DFT results

akimotoite (MgSiO3), Ti_Si, sublattice concentration 1/14 by LDA => calculated largest gap near E_F 3.739 eV, calculated ε(lowest unoccupied) − ε(highest occupied) 3.739 eV; vs experimental value: undoped MgSiO3 (enstatite, Pbca): band gap 8.8 eV (300 K, normal-incidence specular reflectance)
rhombohedral Sb2STe2 in R3m, rhombohedral, +1.2% biaxial strain in the (0001) plane by r2SCAN+rVV10 => calculated largest gap near E_F 0.617 eV, calculated ε(lowest unoccupied) − ε(highest occupied) 0.617 eV
hexagonal ordered W0.5Mo0.5SSe in P-6m2, hexagonal, vanadium atom occupying a W lattice site (next to 6 S), sublattice concentration 1/6 by PBE0 (remark: doubtful) => calculated largest gap near E_F 0.420 eV, total magnetic moment per cell 0.500 μB, maximum atom-resolved spin moment 1.023 μB; vs experimental value: W0.5Mo0.5SSe (alloy, P63/mmc): optical gap 1.74 eV (nanostructure, UV-Vis absorbance)
orthorhombic PdCuGaO4 (palladium copper gallium oxide) in Imma, orthorhombic by CAM-B3LYP => calculated largest gap near E_F 3.694 eV, calculated ε(lowest unoccupied) − ε(highest occupied) 3.694 eV
monoclinic Sr3Ga2P4 (strontium gallium phosphide) in C2/c, monoclinic, Ge_Ga, sublattice concentration 1/8 by PBEsol => calculated largest gap near E_F 0.642 eV, calculated ε(lowest unoccupied) − ε(highest occupied) 0.000 eV
ZrS2I2, Te_S (site 2 of 2) in a sheet, sublattice concentration 1/12 by LDA => calculated largest gap near E_F 1.170 eV, calculated ε(lowest unoccupied) − ε(highest occupied) 1.170 eV
trigonal BaZnS2O8 in P-3, trigonal, S_i^0, 36-atom host supercell by HSE06 => calculated largest gap near E_F 5.005 eV, calculated ε(lowest unoccupied) − ε(highest occupied) 5.005 eV
CsGdS2 in R-3m by HSE06 => calculated largest gap near E_F 2.749 eV, calculated ε(lowest unoccupied) − ε(highest occupied) 2.749 eV, maximum atom-resolved spin moment 7.015 μB
LiNbO3-type MgTiO3, Fe_Mg, sublattice concentration 1/8 by r2SCAN => calculated largest gap near E_F 1.583 eV, calculated ε(lowest unoccupied) − ε(highest occupied) 0.697 eV; vs experimental value: undoped MgTiO3 (geikielite, R-3): band gap 3.7 eV
cubic Cs2LiCoC6N6 in Fm-3m, cubic, V_N^0, 32-atom host supercell by HISS (remark: doubtful) => calculated largest gap near E_F 3.093 eV
rhombohedral ordered MoS0.5SeTe0.5 in R3m, rhombohedral by HISS => calculated largest gap near E_F 0.750 eV, calculated ε(lowest unoccupied) − ε(highest occupied) 0.750 eV
trigonal ordered Mg0.25Cd0.75Se0.5Te0.5 in P3m1, trigonal, V_Te^0 (site 3 of 4), 48-atom host supercell by HSE06 => calculated largest gap near E_F 1.055 eV, calculated ε(lowest unoccupied) − ε(highest occupied) 1.055 eV
orthorhombic I in Cmcm, orthorhombic by HSE06+D3(BJ) => calculated largest gap near E_F 2.071 eV, calculated ε(lowest unoccupied) − ε(highest occupied) 2.071 eV; vs experimental value: I (Cmce): band gap 1.3 eV
tetragonal Ge3N4 in I4_1/amd, tetragonal, Au_Ge (6-fold site), sublattice concentration 1/12 by HSE06 => calculated largest gap near E_F 1.710 eV, calculated ε(lowest unoccupied) − ε(highest occupied) 0.000 eV
tetragonal ordered Mg0.5Zn0.5O in P-42_1m, tetragonal, Mg_Zn^0 (site 1 of 2), 32-atom host supercell by PBEsol => calculated largest gap near E_F 1.900 eV, calculated ε(lowest unoccupied) − ε(highest occupied) 1.900 eV; vs experimental value: Mg0.5Zn0.5O (alloy): band gap 4.5 eV (film, metastable solid solution)
trigonal CaInVF6 (calcium indium vanadium fluoride) in P312, trigonal, F_i^0, 27-atom host supercell by CAM-B3LYP (remark: doubtful) => calculated largest gap near E_F 3.186 eV